Simulation summary

* Sc2AgAl3 in P-6m2: r2SCAN meta-GGA avg. Bader charge (Sc) 1.42 e, avg. Bader charge (Ag) -1.94 e, avg. Bader charge (Al) -0.30 e
* AgTaO2(SeO3) in Pbcm: r2SCAN meta-GGA m_h* (∥ a) 1.8 m_e, effective hole mass along the crystallographic c axis 15 m_e
* hexagonal LiAl2(OH)6Br: r2SCAN+rVV10 shortest O–H bond length 0.97 Å, shortest Al–O bond length 1.89 Å, shortest Li–O bond length 2.09 Å, shortest H–Br bond length 2.43 Å
* Ta3VC2As2 in P3m1: r2SCAN meta-GGA color coordinate L* 77, CIELAB red-green coordinate a* 1, b* value 6, colour coordinate C* (CIELAB) 7
* CeCdTl in P6_3/mmc: r2SCAN meta-GGA (remark: metallic, and in good metals electrons carry most of the heat) electronic contribution to the thermal conductivity (WF law, PBEsol, 300 K) 6.1 W/m·K, Pugh ratio (K/G) 1.50, v_l 3.28 km s⁻¹, transverse elastic wave velocity v_t 1.95 km s⁻¹, average sound velocity 2.16 km s⁻¹, Debye temperature (Θ_D) 213 K, κ_min 0.44 W/m·K
* C2H8CdN4O8Re2S2 in P2_1/c: r2SCAN+rVV10 V/N 12.3 Å³/atom; vs experimental value: volume = 13.05 Å³/atom (292 K, diffraction)
* PdSbSe4 in C2/m: r2SCAN+rVV10 average interband ε₂ between 800 and 2500 nm 15
* Ta5W6Mo in Immm: r2SCAN meta-GGA stiffness coefficient c44 82.1 GPa, stiffness coefficient c55 111 GPa, stiffness coefficient c66 80.1 GPa
* K3La2PmTe6 in C2/m: r2SCAN+rVV10 conduction-band effective mass along b 0.50 m_e, electron effective mass along a 0.51 m_e, effective mass of electrons along the ab-plane normal 0.68 m_e
* Cs2RbLuF6 in Fm-3m: r2SCAN meta-GGA heat of formation -3.56 eV per atom
* HfZrNi4In2 in P-6m2: r2SCAN meta-GGA avg. Bader charge (Hf) 1.63 e, avg. Bader charge (Zr) 1.60 e, avg. Bader charge (Ni) -0.84 e, avg. Bader charge (In) 0.08 e
* KZrS2 in R-3m: r2SCAN meta-GGA stiffness coefficient c11 120 GPa, stiffness coefficient c12 31.1 GPa, stiffness coefficient c13 35.8 GPa, stiffness coefficient c33 107 GPa, stiffness coefficient c44 41.7 GPa, stiffness coefficient c14 18.0 GPa